First-principles data

At the DFT-PBE level, Ni$_{2}$InSn (Fm$\bar{3}$m) shows a DOS near E$_{F}$ (about ±0.2 eV) of 0.336 states/eV per atom and an average v$_{F}$ of 7.834 10⁵ m/s. At the r2SCAN+rVV10 level, GeGa$_{2}$Te$_{4}$ (R$\bar{3}$m) (uniaxially strained by +1.5% along [0001]) shows a DOS near E$_{F}$ (about ±0.2 eV) of 0.337 states/eV per atom. According to DFT-PBEsol, a nanosheet of WZrS$_{4}$ has a DOS near E$_{F}$ (about ±0.2 eV) of 0.501 states/eV per atom. According to DFT-PBE, Pt$_{3}$PdSi$_{4}$ (Pm) has a DOS near E$_{F}$ (about ±0.2 eV) of 0.247 states/eV per atom. According to DFT-PBE, Fe5Co4Pd (P4/mmm) (+2% biaxial strain in the (001) plane) (remark: doubtful: the k-mesh, or the interpolation on it, may be too coarse) has a DOS near E$_{F}$ (about ±0.2 eV) of 0.780 states/eV per atom and a spin polarization near E$_{F}$ of -61.85 %. According to DFT (LDA), HfZr (P-6m2) has a DOS near E$_{F}$ (about ±0.2 eV) of 0.907 states/eV per atom and an average v$_{F}$ of 3.035 10⁵ m/s. At the WC level, WReS$_{3}$Se (P3m1) shows a DOS near E$_{F}$ (about ±0.2 eV) of 0.406 states/eV per atom. According to DFT-PBEsol, ordered W$_{0.5}$Mo$_{0.5}$N (P3m1) ((0001) plane strained biaxially by -3%) has a DOS near E$_{F}$ (about ±0.2 eV) of 0.634 states/eV per atom, an E$_{strain}$ of 30.94 meV atom⁻¹ and a direction-averaged in-plane stress σ$_{ip}$ (positive for tension) of -14.91 GPa. According to DFT-r2SCAN, gamma′-Ni3Al (Pm-3m) has a DOS near E$_{F}$ (about ±0.2 eV) of 0.582 states/eV per atom, an average v$_{F}$ of 3.109 10⁵ m/s, a spin polarization near E$_{F}$ of -63.94 % and a maximum local spin moment of 0.330 μB. Experiment gives Ni3Al (Pm-3m) an ordered moment of 0.075 μB (cubic Cu3Au type (L1_2), for Ni, magnetisation). At the DFT (LDA) level, Cu3ZnO4 (Pm-3m) shows a DOS near E$_{F}$ (about ±0.2 eV) of 0.553 states/eV per atom. According to DFT-PBE, TiIrAl (P3m1) has a DOS near E$_{F}$ (about ±0.2 eV) of 1.047 states/eV per atom, an average v$_{F}$ of 2.544 10⁵ m/s, a G$_{Hill}$ of 53.62 GPa, a Young's modulus E in the Hill approximation of 144.9 GPa, a stiffness matrix element C11 of 268.4 GPa and a stiffness matrix element C12 of 87.16 GPa. At the DFT (LDA) level, Pb$_{2}$NbTiO$_{6}$ (I4mm) (remark: doubtful) shows a DOS near E$_{F}$ (about ±0.2 eV) of 0.245 states/eV per atom. At the PBE+SOC level, D022 TiAl3 (I4/mmm) shows a DOS near E$_{F}$ (about ±0.2 eV) of 0.432 states/eV per atom and an average v$_{F}$ of 4.721 10⁵ m/s. According to DFT-r2SCAN, Ti$_{2}$CuAl (P4/mmm) ((001) plane strained biaxially by -0.5%) has a DOS near E$_{F}$ (about ±0.2 eV) of 0.935 states/eV per atom. At the DFT-PBEsol level, monoclinic AlS₂ScSe (P2/m, #10) (remark: doubtful) shows a DOS near E$_{F}$ (about ±0.2 eV) of 0.071 states/eV per atom. At the DFT-PBEsol level, Heusler Ru$_{2}$TiSn (at the lattice parameters of Ru$_{2}$FeSn) shows a DOS near E$_{F}$ (about ±0.2 eV) of 0.099 states/eV per atom, a G$_{Hill}$ of 130.9 GPa, a Young's modulus E in the Hill approximation of 338.1 GPa, a stiffness matrix element C11 of 439.2 GPa, a stiffness matrix element C12 of 184.6 GPa and a stiffness matrix element C44 of 133.4 GPa.